DFT results

## orthorhombic CuAgSF$_6$ [Cmcm]
r2SCAN+rVV10 results
volume: 14.2 Å³ per atom

## Ca2NbMoO6 [P21/c], (11-2) surface
r2SCAN results
ionization energy: 3.79 eV

## TaN2 [Pcca]
r2SCAN results
theoretical band gap: 0.00 eV

## tetragonal GaMnSi [P4/nmm]
r2SCAN results
shear modulus: 135 GPa
Young's modulus: 325 GPa

## MgReO3 [R3c]
r2SCAN results
shear modulus: 92 GPa
Young's modulus: 241 GPa

## orthorhombic MgBi$_2$PbO$_8$ [Imm2]
r2SCAN results
density: 8.19 g/cm³
energy above competing phases: 41 meV/atom
cohesive energy: 3.91 eV/atom

## SrCoO(AsO4) [C2/c]
r2SCAN+U results
lead of the best altermagnetic order over the best other: -2.2 meV per magnetic atom

## monoclinic AlNbTi$_4$ [P2$_1$/m]
r2SCAN results
formation energy: -0.17 eV per atom

## monoclinic Mo$_2$Nb$_3$C [P2$_1$/m], no spin
r2SCAN results
theoretical band gap: 0.00 eV

## tetragonal CuO (cupric oxide) [I4$_1$/acd]
r2SCAN+U results
largest atomic moment: 0.64 μB
magnetisation: 0.00 T
lead of parallel spins over the best other order: -73 meV per magnetic atom
measured: CuO (C2/c): ordered moment 0.64 μB (for Cu)

## orthorhombic MoBa$_2$N$_2$ [Cmcm]
r2SCAN results
formation energy: -0.61 eV per atom

## monoclinic Rh$_2$Mn$_2$MgP$_4$ [P2$_1$/m]
r2SCAN results
volume: 14.8 Å³ per atom

## tetragonal Mn$_2$VTaSb$_2$ [P$\bar{4}$m2]
r2SCAN results
magnetic moment: 0.33 μB per atom

## chalcopyrite-type LiPN$_2$, temperature: 300
Boltzmann equation in r2SCAN results
mean lattice thermal conductivity at 300 K by the Boltzmann equation in r2SCAN: 44.52 W/(m K)
lattice thermal conductivity in its worst direction at 300 K by the Boltzmann equation in r2SCAN: 43.21 W/(m K)
ratio of the best direction's lattice thermal conductivity to the worst's at 300 K by the Boltzmann equation in r2SCAN: 1.09
mean width of the phonons, as a share of their frequency, at 300 K by the Boltzmann equation in r2SCAN: 0.50 %
share of the lattice thermal conductivity that is tunnelling between modes at 300 K by the Boltzmann equation in r2SCAN: 1.00 %

## orthorhombic CuIrTh [Pnma]
r2SCAN results
volume: 19.5 Å³ per atom

## monoclinic Fe$_2$MoO$_4$ (molybdenum ferrite) [C2/m]
r2SCAN+U results
remark: the magnetic order is undecided
magnetic moment: 0.14 μB per atom
measured: Fe2MoO4 (inverse spinel, Fd-3m): saturation moment per atom 0.0257 μB (0 K)

## Ti2O [Pnnm]
r2SCAN results
magnetic moment: 0.00 μB per atom

## triclinic IrY$_2$O$_5$ [P$\bar{1}$]
r2SCAN results
formation energy: -2.74 eV per atom

## orthorhombic VY$_2$Te$_5$ [Pbam]
r2SCAN+rVV10 results
density: 6.47 g/cm³
energy above competing phases: 128 meV/atom
cohesive energy: 4.40 eV/atom
states at Fermi level: 0.37 per eV per atom

## orthorhombic NbLa$_2$Ba$_2$As$_5$ [Pmc2$_1$]
r2SCAN results
density: 5.48 g/cm³
energy above competing phases: 28 meV/atom
cohesive energy: 4.66 eV/atom

## orthorhombic InCr$_2$As$_3$ [Pmm2]
r2SCAN+rVV10 results
formation energy: -0.32 eV per atom

## tetragonal AlFe$_5$B$_2$ [I4/mcm], (213)-oriented surface
r2SCAN results
surface energy: 2.26 J/m²

## AlNbIrTe5 [P63mc]
r2SCAN+rVV10 results
remark: the magnetic order is undecided
largest atomic moment: 0.55 μB
magnetisation: 0.04 T
size of the spin polarisation at Fermi level: 73 %
lead of parallel spins over the best other order: 0.0 meV per magnetic atom

## cubic Laves phase Fe$_2$Sc
r2SCAN results
shear modulus: 65 GPa
Young's modulus: 164 GPa